First-principles data

Sr3Al2Sn4 [C2/m] was studied in DFT-PBEsol, where its volume equals 28.7 Å³ per atom.

Zr₃CoRuSn₃ [P6̄2c, hexagonal] was studied in PET-OMat-S (machine-learned potential), where its volume equals 19.9 Å³ per atom.

Within DFT-r2SCAN, Y₂RhGa₃ [P6₃/mmc, hexagonal] is found to have a volume of 18.7 Å³ per atom.

Within DFT-PBEsol, BaSrSbI [R3m, rhombohedral] is found to have a volume of 41.2 Å³ per atom.

Within DFT-PBEsol, RhAsP [P2₁/c, monoclinic] is found to have a volume of 16.0 Å³ per atom.

V₃Cr₆Mo₃Ge₄ [P1, triclinic] was studied in DFT-PBEsol, where its volume equals 12.8 Å³ per atom.

Within EAM (force field), FePtNi₂ [I4̄m2, tetragonal] is found to have a volume of 11.6 Å³ per atom.

Within DFT-r2SCAN, Mg₂CuInS₄ [I4̄2m, tetragonal] is found to have a volume of 21.9 Å³ per atom.

L12 Fe₃Ni [Pm3̄m, cubic] was studied in DFT-PBEsol, where its volume equals 10.7 Å³ per atom.

Within vdW-DF2, Ti₅Nb [P2/m, monoclinic] is found to have a volume of 18.1 Å³ per atom.

Within PET-OMat-S (machine-learned potential), CaTi₂In₄ [I4/mmm, tetragonal] is found to have a volume of 22.5 Å³ per atom.

Within DFT-PBEsol, Zr6C5O [C2/m] is found to have a volume of 12.6 Å³ per atom.

RhGa [P213] was studied in DFT-r2SCAN, where its volume equals 14.0 Å³ per atom. When RhGa (Pm-3m) is measured, the volume is 13.55 Å³/atom (diffraction).

Within TM, ZrPtPd₄ [F4̄3m, cubic] is found to have a volume of 16.0 Å³ per atom.

Within DFT-HSE06, Be₂Zr [Cmmm, orthorhombic] is found to have a volume of 13.5 Å³ per atom.

CdZn₄SeS₃Te [C2, monoclinic] was studied in DFT-PBEsol, where its volume equals 22.5 Å³ per atom.

In₄GaScN₆ [Pmm2, orthorhombic] was studied in GFN1-xTB (tight binding), where its volume equals 13.3 Å³ per atom.

Within DFT-r2SCAN, FeCoB₂ [Amm2, orthorhombic] (remark: doubtful) is found to have a volume of 7.8 Å³ per atom.

Within SevenNet-l3i5 (machine-learned potential), Ti2TaCo3 [P4/mmm] is found to have a volume of 13.5 Å³ per atom.

SnGe [C2/m] was studied in PET-OMAD-S (machine-learned potential), where its volume equals 28.5 Å³ per atom.

Rb₂CdFCl₃ [Immm, orthorhombic] was studied in DFT-PBEsol, where its volume equals 27.0 Å³ per atom.

Within r2SCAN+D3(BJ), Pd₄CdGa [P1, triclinic] is found to have a volume of 15.3 Å³ per atom.

VCo [Pm3̄m, cubic] was studied in r2SCAN+rVV10, where its volume equals 11.9 Å³ per atom.

Within DFT-r2SCAN, SrIrSi [P4/nmm, tetragonal] is found to have a volume of 24.7 Å³ per atom.

Within DFT-r2SCAN, Pd₃PtS₈ [C2/m, monoclinic] is found to have a volume of 17.8 Å³ per atom.

AlGa₃P₂As₂ [I4/mmm, tetragonal] was studied in MACE-MPA-0 (machine-learned potential), where its volume equals 17.7 Å³ per atom.

Within DFT-r2SCAN, Al₅As₃Se₃ [Pmm2, orthorhombic] is found to have a volume of 24.1 Å³ per atom.

Within MACE-MPA-0 (machine-learned potential), Pd2NiIn3 [P4/mmm] is found to have a volume of 17.1 Å³ per atom.

TiNiAl3 [Cmcm] was studied in MACE-MPA-0 (machine-learned potential) (remark: doubtful: it relaxed to a cell whose proportions differ from the given one's by over 8%), where its volume equals 14.7 Å³ per atom.

Ba₂HgAsSb [P2₁/m, monoclinic] was studied in DFT-HSE06, where its volume equals 37.2 Å³ per atom.

Within SevenNet-l3i5 (machine-learned potential), K2NaCuF6 [Fm-3m] (remark: not the ground state) is found to have a volume of 14.6 Å³ per atom.

NaO [C2/m] was studied in DFT-HSE06, where its volume equals 13.7 Å³ per atom. Experimentally, NaO (P-62m) has a volume of 12.48 Å³/atom (diffraction).